Calculated properties

[PBEsol] ZnSe (zinc selenide), (110) film, ~12 Å thick, outermost Se replaced by Te: electron affinity = 3.7 eV
[LDA] rhombohedral CdPSe3 (R-3), sheet, layer count 1: electron affinity = 4.6 eV
[LDA] α-SnSe (Pnma), sheet, layer count 1: electron affinity = 3.8 eV; vs observed: SnSe (orthorhombic (GeS-type, Pnma)): electron affinity = 4.03 eV ((100) face, photoemission plus optical absorption)
[PBE] tetragonal RbKBrI(110) (P4/mmm), 10.6 Å thick film: electron affinity = 1.7 eV